Computed values

Formula	Symmetry	Theory	Incompressibility [GPa]	measured
SrMnRuO5	C2	DFT-r2SCAN	87	-
tetragonal O4 Sb1 Sc1	I4_1md	DFT-r2SCAN	192	-
rhombohedral Fe1 Hf1 Mg1 O6 V1	R3	r²SCAN+U	194	-
triclinic Fe8 O16 Ti3	P-1	r²SCAN+U	123	-
V3As2O9	P21	r²SCAN+U	48	-
cubic Mg1 Mn7	Im-3m	DFT-r2SCAN	73	-
YScAl2O6	Pmc21	DFT-r2SCAN	220	-
CaFe2O4-type NaV2O4	-	r²SCAN+U	156	-
tetragonal Co8 Ni3 Pt5	P4/mmm	DFT-r2SCAN	223	-
Ba3Sc4O9	P63/m	DFT-r2SCAN	120	-
orthorhombic Fe2 Ni1	Pnma	DFT-r2SCAN	184	Fe2 Ni1 (alloy, Fm-3m): bulk modulus = 101.6 GPa (298 K, adiabatic)
monoclinic O4 Os1 Sc1	P2_1/c	DFT-r2SCAN	221	-
hexagonal Co1 Fe1 Ga1 In2 O7	P6_3mc	r²SCAN+U	182	-
orthorhombic Ba1 Co1 F4	Cmc2_1	r²SCAN+U	61	-
tetragonal Au4 La1 Mn2	I4/mmm	DFT-r2SCAN	108	-
La2MnRuP2O2	P-4m2	DFT-r2SCAN	101	-